According to PET-OMat-S (machine-learned potential), ScHfCu2 (P4/mmm) has a V/N of 17.1 Å³ per atom.

At the PET-MAD-S 1.6+D3(BJ) (machine-learned potential) level, trigonal SnSSe (P3m1) shows a V/N of 24.5 Å³ per atom.

According to MACE-MPA-0 (machine-learned potential), orthorhombic YSc3InN5 (Imm2) has a V/N of 12.5 Å³ per atom.

According to MACE-MPA-0 (machine-learned potential), monoclinic In3GaSb3P (Pm) has a V/N of 32.0 Å³ per atom.

At the PET-OMAD-S (machine-learned potential) level, rhombohedral SnTe shows a V/N of 31.0 Å³ per atom. In the lab, SnTe (Fm-3m) shows a volume of 31.55 Å³/atom (diffraction).

At the CHGNet 0.3.0+D3(BJ) (machine-learned potential) level, GeSi2N4 (P21/m) shows a V/N of 11.1 Å³ per atom.

According to DFT (LDA), Li2TaNbN4 (C2/m) has a V/N of 10.0 Å³ per atom.

According to DFT (LDA), TiCuAl2 (Pmn21) has a V/N of 14.0 Å³ per atom.

At the DFT (LDA) level, MgSiAsP (I212121) shows a V/N of 21.6 Å³ per atom.

According to MACE-MPA-0 (machine-learned potential), monoclinic FeCo2Ni2Pd3 (Pm) has a V/N of 13.0 Å³ per atom.

At the DFT (LDA) level, Cd2SSe (P3m1) shows a V/N of 25.9 Å³ per atom.

At the MACE-MPA-0 (machine-learned potential) level, NaCl-type SrTe shows a V/N of 37.9 Å³ per atom.

At the DFT-PBEsol level, rutile MoO2 shows a V/N of 10.8 Å³ per atom. Measurements on MoO2 (P42/mnm) find a volume of 11.02 Å³/atom (diffraction).

According to DFT-PBEsol, monoclinic Ga3AlN4 (Pm) has a V/N of 11.5 Å³ per atom.

At the DFT-PBE level, BaAg2SnS4 (I222) shows a V/N of 26.1 Å³ per atom. When it is measured, the volume is 24.78 Å³/atom (diffraction).

According to DFT-PBEsol, tetragonal LaCuOS (P4/nmm) has a V/N of 16.2 Å³ per atom. Experiment gives it a volume of 17.00 Å³/atom (diffraction).

According to PW91, monoclinic ZrSi2 (P21/m) has a V/N of 17.0 Å³ per atom. Measurements on ZrSi2 (Cmcm) find a volume of 16.79 Å³/atom (diffraction).

At the DFT-PBEsol level, cubic GaF3 (Pm-3m) shows a V/N of 13.5 Å³ per atom. In experiments on GaF3 (R-3c), the volume is 11.77 Å³/atom (293 K, diffraction).

According to DFT-PBE, K2Ba3Sr3 (R3m) has a V/N of 62.6 Å³ per atom.

At the PET-OMAD-S+D3(BJ) (machine-learned potential) level, kesterite Cu2ZnSnSe4 shows a V/N of 21.9 Å³ per atom. As measured, Cu2ZnSnSe4 (I-42m) has a volume of 22.93 Å³/atom (diffraction).

At the DFT-PBEsol level, Ni shows a V/N of 10.4 Å³ per atom. Experimentally, it has a volume of 10.94 Å³/atom (diffraction).

At the DFT-PBEsol level, GaAlPSb (R3m) shows a V/N of 24.6 Å³ per atom.

According to MACE-MPA-0 (machine-learned potential), monoclinic Mg2CdCu3O6 (Cm) has a V/N of 12.6 Å³ per atom.

According to rev-vdW-DF2, monoclinic SnGeSeTe (Pm) has a V/N of 27.8 Å³ per atom.